DFT results

compound, space group, system, functional, remark, result, observed
trigonal Na11Tl3Mn2O9, "P3, trigonal", -, r²SCAN, -, maximum spin magnetic moment on a single atom 4.360 μ_B, -
hexagonal HfFe6Ge6, "P6/mmm, hexagonal", -, GGA-PBE, -, crystallographic density D_x 8.774 g/cc; average distance from each atom to its closest neighbor 2.522 Å; length of lattice vector a 5.062 Å; unit-cell parameter c 8.096 Å; average distance from the Hf site to its 20 nearest neighbors 3.094 Å, "a = 5.016, c = 8.038 Å (diffraction)"
cubic aluminium arsenide, -, -, r²SCAN, -, V/N 22.9 A^3/atom, volume = 22.67 Å³/atom (diffraction)
WVSe2Te2, -, sheet, r²SCAN+rVV10, -, density of electronic states g(E) within roughly 0.2 eV on either side of the Fermi level 0.456 states/eV per atom, -
cubic Au6AsPO8, "P23, cubic", -, vdW-DF, -, formation energy per atom -0.49 eV/atom, -
hexagonal ScY2AlO6, "P-6m2, hexagonal", -, GGA-PBEsol, -, harmonic average of the effective mass of holes over crystal directions 1.414 m0, -
paraelectric SbSI, Pnma, "+2.4% uniaxial strain along [010], other dimensions held", DFT-LDA, -, harmonic average of the effective mass of holes over crystal directions 0.460 m0; ΔE vs. the undeformed cell 3.234 meV/atom; axial stress under uniaxial loading (tensile positive) 1.575 GPa, -
Ru, Fm-3m, -, GGA-PBE, -, density of electronic states g(E) within roughly 0.2 eV on either side of the Fermi level 1.058 states/eV per atom; Fermi-surface average of v_F 6.930 10⁵ m/s; G_VRH 180.9 GPa; modulus of elasticity (Hill average) 455.0 GPa; single-crystal elastic constant C11 469.3 GPa; single-crystal elastic constant C12 234.7 GPa, "Ru (P63/mmc): shear modulus = 176 GPa, Young's modulus = 414 GPa (static)"
Hf4Mo2BN, P-3m1, -, revPBE, -, density of electronic states g(E) within roughly 0.2 eV on either side of the Fermi level 0.933 states/eV per atom, -
Li2MnSnO4, Imma, -, PBE+U, -, formation energy per atom -2.13 eV/atom, -
orthorhombic SnGeSi2O8, "Imm2, orthorhombic", -, r²SCAN, -, electron effective mass 0.33 m0, -
monoclinic Rb2NaAgTi2O6, "C2, monoclinic", under +6.75% shear between [001] and [010], GGA-PBEsol, -, electron effective mass 0.90 m0, -
tetragonal Ba3Ge2, "P43212, tetragonal", -, GGA-PBEsol, -, formation energy per atom -0.57 eV/atom, -
rhombohedral CoPd, "R-3m, rhombohedral", -, GGA-PBE, -, magnetization M 1.05 Bohr magnetons per atom, CoPd (phase not stated): saturation moment per atom = 1.16 μB
PtNiSi2, P21, -, GGA-PBEsol, -, shortest Pt nearest-neighbour distance 2.395 Å; longest Pt–neighbour distance in the first coordination sphere 2.861 Å, -
monoclinic Si2CGe, "Pm, monoclinic", -, GFN1-xTB (tight binding), -, V/N 16.7 A^3/atom, -
rhombohedral Hf4ZrN5, "R-3m, rhombohedral", "(0001) biaxial strain, ε_∥ = -1.5%, ε_⊥ = 0", PET-MAD-S 1.6 (machine-learned potential), -, ΔE vs. the undeformed cell 8.699 meV/atom; mean in-plane stress σ_∥ (positive = tensile) -8.163 GPa, -
tetragonal In5AlP6, "P-4m2, tetragonal", -, HSE06@PBE, -, calculated min. direct gap 1.677 eV, -
rhombohedral La2RuAlO6, "R-3, rhombohedral", -0.5% [0001] uniaxial strain, SevenNet-l3i5 (machine-learned potential), -, V/N 12.0 A^3/atom, -
rhombohedral Cd2SeTe, "R3m, rhombohedral", (0001)-plane biaxial strain: +3%, GGA-PBEsol, -, ΔE vs. the undeformed cell 12.40 meV/atom; mean in-plane stress σ_∥ (positive = tensile) 2.188 GPa, -
rhombohedral BaAl2HfO6, "R32, rhombohedral", -, HSE03, -, calculated min. direct gap 4.564 eV, -
TiZrS4, P-3m1, -, r²SCAN+D3(BJ), -, calculated min. direct gap 0.606 eV, -
trigonal In6NP2As3, "P3m1, trigonal", -, MACE-MPA-0 (machine-learned potential), -, formation energy per atom -0.10 eV/atom, -
tetragonal Al3AsSb2, "P-4m2, tetragonal", +2.25% [001] uniaxial strain, AM05, -, calculated VBM–CBM gap 0.75 eV, -
monoclinic In6N5Sb, "Cm, monoclinic", -, GGA-PBE, -, calculated VBM–CBM gap 0.00 eV, -
rhombohedral Hf2ZrSnSe8, "R3m, rhombohedral", -, GGA-PBE, -, density of electronic states g(E) within roughly 0.4 eV on either side of the Fermi level 0.305 states/eV per atom, -
monoclinic Cu3In2AlO6, "C2/m, monoclinic", +3% [001] uniaxial strain, GGA-PBE, -, longest In–neighbour distance in the first coordination sphere 2.225 Å; ⟨ε_⊥⟩ -1.246 %, -
Ta4Si3Ge, Pmmm, -, r²SCAN, -, formation energy per atom -0.18 eV/atom, -
nickel(II) metavanadate, -, "sheet, biaxially strained in plane by +0.5%", GGA-PBEsol, -, average distance from each atom to its closest neighbor 1.718 Å; vertical height h between the lowest and highest atoms 6.046 Å; shortest O nearest-neighbour distance 1.640 Å; longest O–neighbour distance in the first coordination sphere 1.785 Å, -
hexagonal MoW6Co, "P-6m2, hexagonal", -, MACE-MPA-0 (machine-learned potential), without LO-TO splitting, highest-frequency Γ mode without LO–TO splitting 150 cm-1, -
tetragonal TiTaRu2, "P4/mmm, tetragonal", -, GGA-PBE, -, density of electronic states g(E) within roughly 0.2 eV on either side of the Fermi level 0.776 states/eV per atom; Fermi-surface average of v_F 3.287 10⁵ m/s, -
orthorhombic Pt3Cu, "Pmmm, orthorhombic", at a pressure of 10 GPa, PET-MAD-S 1.6 (machine-learned potential), -, V/N 13.9 A^3/atom, -